| Formula | Symmetry | System | Functional | Remark | V/N [Å3/atom] | measured |
|---|---|---|---|---|---|---|
| ordered In0.5Ga0.5P0.25Sb0.75 | P3m1 | - | HSE12s | - | 30 | - |
| Sr2CoPd3Ge4 | P-4m2 | - | PET-OMat-S (machine-learned potential) | - | 20 | - |
| silver cadmium indium selenide AgCd2InSe4 | I-42m | - | DFT-PBEsol | - | 28 | - |
| ScIn3C3 | P63/mmc | - | hybrid DFT (HSE06) | - | 15 | - |
| LuGa2Al2 | I4/mmm | - | DFT-PBEsol | - | 18 | - |
| hafnium niobium fluoride HfNbF6 | P4/mmm | P4/mmm ordered phase, 33% dissimilar pairs | DFT (r2SCAN) | - | 18 | - |
| SrMoPO2 | P4/mmm | - | DFT (r2SCAN) | - | 16 | - |
| Pt-Cu compound PtCu | Pm-3m | - | r2SCAN-L | - | 14 | - |
| Ag3PS4 | P-43m | - | MACE-MPA-0 (machine-learned potential) | - | 22 | Ag3PS4 (Pmn21): volume 21.32 Å³/atom (diffraction) |
| nickel copper fluoride NiCuF6 | R-3 | - | DFT (r2SCAN) | doubtful | 11 | - |
| palladium silver telluride Pd5Ag2Te | I4mm | uniaxial strain ε = +1.2% along [001] | DFT-PBEsol | - | 16 | - |
| Ga4B3N7 | R3 | - | hybrid DFT (HSE06) | - | 9 | - |
| rubidium rhodium oxide Rb3RhO4 | I4/mmm | - | DFT-PBEsol | - | 19 | - |
| Nb-Ag compound NbAg | P4/nmm | - | MS-B86bl | - | 18 | - |
| Ta-Ir-Co compound TaIrCo4 | F-43m | - | DFT (r2SCAN) | doubtful | 12 | - |
| niobium gallium telluride Nb4GaTe8 | F-43m | - | DFT-PBEsol | - | 26 | - |
| tungsten indium oxide WInO4 | P-3m1 | - | DFT (r2SCAN) | - | 18 | - |
| Sc-Pd-Ga-Sn compound Sc3Pd2GaSn3 | P-6 | - | vdW-DF-C09 | - | 20 | - |
| Pt-Pd-Ni compound Pt2PdNi3 | P2/m | - | MACE-MPA-0 (machine-learned potential) | - | 13 | - |
| Sc-Ag-Al compound Sc5Ag4Al | P4/mmm | ε_biax = +1.5% in the (100) plane | DFT (r2SCAN) | - | 20 | - |
| Pd-Cu compound PdCu | R-3m | external pressure of 9 GPa | rSCAN | - | 13 | PdCu (Pm-3m) at ambient pressure: volume 13.34 Å³/atom (diffraction) |
| Ge2Si2C | Imm2 | external pressure of 8 GPa | MACE-MPA-0 (machine-learned potential) | doubtful: it relaxed to a cell whose proportions differ from the given one's by over 8% | 16 | - |
| SnGe2SeTe2 | Cm | uniaxial strain ε = -0.75% along [010] | DFT (LDA) | - | 26 | - |
| Ni-Co-Pd-Al compound NiCoPd3Al | P-6m2 | - | DFT (r2SCAN) | - | 14 | - |